Calculated properties

When CsRb<sub>3</sub>K<sub>2</sub>Tl<sub>2</sub>Te<sub>4</sub> (space group #6) is calculated with PBE0-1/3, the elastic Debye temperature is 86.54 K.
We ran CHGNet 0.3.0 (machine-learned potential) on brookite TiO2 (space group Pbca) and found that its volume is 11.0 Å³ per atom. Experiment gives it a volume of 10.72 Å³/atom (diffraction).
We ran r²SCAN on CrAlH6 (space group R-3) and found that its lowest optical phonon at the zone centre (negative if imaginary) is 278.6 cm⁻¹.
We ran r²SCAN on Li<sub>2</sub>TaBiO<sub>6</sub> (space group #146) and found that its volume is 11.0 Å³ per atom.
When Ti5Nb (space group P6/mmm) is calculated with HISS, the elastic Debye temperature is 489.4 K.
We ran HSE on β-Sn (space group I41/amd) (+3% uniaxial strain along [110]) and found that its density of states within about 0.2 eV of the Fermi level is 0.432 states/eV per atom and its mean Fermi velocity is 14.07 10⁵ m/s.
We ran optPBE-vdW on CaMgGe (space group #129) and found that its lowest optical phonon at the zone centre (negative if imaginary) is 101.2 cm⁻¹.
We ran GGA-PBEsol on HfNiPb (space group #216) (remark: doubtful: the gap is so narrow that the bands may be inverted) and found that its hole mass (harmonic mean over directions) is 0.461 m_e.
When W<sub>2</sub>AlSb<sub>3</sub> (space group #115) is calculated with optB88-vdW, the volume is 20.1 Å³ per atom.
When CuAl2-type Ta<sub>2</sub>Ni (space group #140) is calculated with optB86b-vdW, the volume is 15.5 Å³ per atom. As measured, it has a volume of 15.55 Å³/atom (diffraction).
When Ga<sub>5</sub>PAsSb<sub>3</sub> (space group #160) (+1.5% axial strain in the [11-20] direction) is calculated with r²SCAN, the energy relative to the unstrained cell is 1.466 meV/atom and the uniaxial stress, positive in tension is 1.274 GPa.
When CsNaMg<sub>2</sub>Sb<sub>2</sub> (space group #99) is calculated with PET-OMat-S (machine-learned potential), the elastic constant C44 is 4.72 GPa, the Poisson's ratio (Hill average) is 0.251, the longitudinal speed of sound in a polycrystal is 2.729 km/s, the transverse speed of sound in a polycrystal is 1.574 km/s and the elastic Debye temperature is 158.8 K.
When B1 TaC (+3% axial strain in the [111] direction) is calculated with PET-MAD-S 1.6 (machine-learned potential), the lowest optical phonon at the zone centre (negative if imaginary) is 501.2 cm⁻¹.
We ran HISS on CsKCaBrI3 (space group Imm2) (remark: doubtful) and found that its hole mass (harmonic mean over directions) is 1.915 m_e.
We ran HSE on Ti<sub>3</sub>Mo<sub>3</sub>Ge<sub>2</sub>Si (space group #189) and found that its volume is 15.2 Å³ per atom.
When MgAgBr<sub>3</sub> (space group #148) (using the MgAgCl<sub>3</sub> cell parameters) is calculated with r²SCAN, the mean distance to the nearest neighbour is 2.537 Å and the mean distance from the Br site to its 3 nearest neighbours is 2.563 Å.
When In<sub>6</sub>P<sub>4</sub>SbAs (space group #8) (under biaxial strain of +1.5% in the (010) plane) is calculated with GGA-PBEsol, the volume is 27.8 Å³ per atom.
When HfPdAgGa (space group #216) is calculated with r²SCAN, the volume is 16.8 Å³ per atom.
When In4AlAsN2Sb2 (space group Cm) is calculated with r²SCAN, the density is 5.950 g/cm³, the mean distance to the nearest neighbour is 2.272 Å, the lattice constant a is 13.71 Å, the lattice constant b is 3.991 Å, the lattice constant c is 9.770 Å and the β of the conventional cell is 119.6 °.
We ran r²SCAN on GeC (space group #166) and found that its lattice constant a is 3.228 Å, its lattice constant c is 16.40 Å, its density is 5.698 g/cm³, its mean distance to the nearest neighbour is 1.786 Å, its shortest distance from Ge to its first shell of neighbours is 1.997 Å and its longest distance from Ge to its first shell of neighbours is 1.997 Å.
We ran GGA-PBEsol on Sc<sub>4</sub>Sb<sub>3</sub>Se (space group #65) and found that its bulk modulus is 75 GPa.
We ran HSE on Cu<sub>3</sub>RhAl<sub>4</sub> (space group #65) (remark: doubtful: it includes the strain energy of another functional's geometry) and found that its formation energy is -0.52 eV per atom.
We ran HSE on Ca<sub>3</sub>PIBr<sub>2</sub> (space group #123) and found that its computed band gap is 2.29 eV.
We ran r²SCAN on MgLaScCd (space group #216) (+2% axial strain in the [100] direction) and found that its volume is 27.0 Å³ per atom.
We ran HSE on YPdAlSi<sub>2</sub> (space group #119) and found that its computed band gap is 0.00 eV.
We ran PET-MAD-S 1.6 (machine-learned potential) on FrK3I4 (space group Cmmm) and found that its bulk modulus is 10 GPa.
We ran r²SCAN on MgCu<sub>4</sub>P<sub>2</sub> (space group #136) and found that its volume is 13.5 Å³ per atom.
When Pb<sub>2</sub>GeTe<sub>2</sub>F<sub>2</sub> (space group #115) (using the Ba<sub>2</sub>GeTe<sub>2</sub>F<sub>2</sub> cell parameters) is calculated with PET-MAD-S 1.6 (machine-learned potential), the lowest optical phonon at the zone centre (negative if imaginary) is -61.56 cm⁻¹.
When Mg4InGaP2N8 (space group Pm) is calculated with r²SCAN, the electron effective mass is 0.30 electron masses.
When Sc3VO4Br4 (space group Fmm2) is calculated with LDA (VWN), the magnetic moment is 0.17 μB per atom.
We ran r²SCAN on Ca<sub>3</sub>YLu<sub>2</sub>Rh<sub>6</sub> (space group #65) and found that its density of states within about 0.4 eV of the Fermi level is 0.362 states/eV per atom, its highest zone-centre vibration of the computed cell is 241.1 cm⁻¹ and its energy of mixing from CaYRh2 and CaLuRh2 in the P4/mmm structure is 1.654 meV/atom.
We ran PBEsol+DMFT on RuRh (space group Pmmn) and found that its largest lasting moment of a d shell in the paramagnet is 0.128 μB, its largest instantaneous moment of a d shell is 1.608 μB and its mass enhancement of the quasiparticles is 1.206.